Computed values

We ran r2SCAN on H2O6Se2Zn (#14) and found that its calculated Eg (direct) is 4.69 eV.

When Mn3TeO6 (R-3) is calculated with HSE06, the calculated Eg (direct) is 2.51 eV and the calculated SOC-corrected band gap is 2.51 eV. In the lab, Mn3TeO6 (R-3) shows an optical gap of 2.6 eV (from a plot for an indirect gap, at room temperature, by diffuse reflectance, on a powder).

When LiPr2(CN2)2F3 (C2/c) is calculated with HSE06 (remark: 4f levels left out), the calculated Eg (direct) is 5.09 eV.

When CrMoNpO6 (#163) is calculated with HSE06, the calculated Eg (direct) is 1.63 eV.

When Rb3Sm2YO6 (C2/m) is calculated with r2SCAN (remark: 4f levels left out), the calculated Eg (direct) is 4.05 eV.

We ran HSE06 on CeCu2S4Tl2 (#12) and found that its calculated Eg (direct) is 1.61 eV, its calculated SOC-corrected band gap is 1.22 eV and its calculated min. direct gap (incl. SOC) is 1.50 eV.

When Li2HgCdF6 (Cm) is calculated with HSE06, the calculated Eg (direct) is 4.48 eV, the calculated SOC-corrected band gap is 4.35 eV and the calculated min. direct gap (incl. SOC) is 4.41 eV.

We ran r2SCAN on Ca2GaS5Sc (#36) and found that its calculated Eg (direct) is 2.25 eV.

When Ag5BiSe4 (#12) is calculated with HSE06, the calculated Eg (direct) is 0.88 eV, the calculated SOC-corrected band gap is 0.31 eV and the calculated min. direct gap (incl. SOC) is 0.82 eV.

When MgV4O10·4H2O (#2) is calculated with HSE06, the calculated Eg (direct) is 3.33 eV.

We ran HSE06 on BiCrMg2O6 (#63) and found that its calculated Eg (direct) is 1.90 eV and its calculated SOC-corrected band gap is 1.87 eV.

When K2ReS4 (P21/m) is calculated with HSE06, the calculated Eg (direct) is 0.64 eV.

We ran r2SCAN+rVV10 on C19H13N (#15) and found that its calculated Eg (direct) is 2.01 eV.

When CaF8Ra3 (#139) is calculated with HSE06, the calculated Eg (direct) is 7.92 eV, the calculated SOC-corrected band gap is 7.55 eV and the calculated min. direct gap (incl. SOC) is 7.66 eV.

When LaRbS4U (#74) is calculated with HSE06, the calculated Eg (direct) is 2.57 eV.

When C18H20N2O6S2 (#5) is calculated with HSE06, the calculated Eg (direct) is 4.17 eV and the calculated SOC-corrected band gap is 4.16 eV.

We ran HSE06 on BiMg2IrO8 (Cmmm) and found that its calculated Eg (direct) is 1.09 eV, its calculated SOC-corrected band gap is 0.61 eV and its calculated min. direct gap (incl. SOC) is 1.12 eV.

When C24H36N2O6S2 (#2) is calculated with HSE06, the calculated Eg (direct) is 2.95 eV and the calculated SOC-corrected band gap is 2.94 eV.

When Cl6FeNi (#12) is calculated with HSE06, the calculated Eg (direct) is 1.74 eV.

We ran HSE06 on Tl2MnSnCl6 (R-3) and found that its calculated Eg (direct) is 3.43 eV and its calculated SOC-corrected band gap is 3.19 eV.

We ran r2SCAN+U on F9O3V4 (#1) and found that its calculated Eg (direct) is 1.45 eV.

We ran HSE06 on Br5MgRbZn (#15) and found that its calculated Eg (direct) is 4.73 eV, its calculated SOC-corrected band gap is 4.58 eV and its calculated min. direct gap (incl. SOC) is 4.58 eV.

When Co2F8KSc (#12) is calculated with HSE06, the calculated Eg (direct) is 5.38 eV.

We ran HSE06 on Be2Cs2MgSe4 (#12) and found that its calculated Eg (direct) is 3.37 eV and its calculated SOC-corrected band gap is 3.35 eV.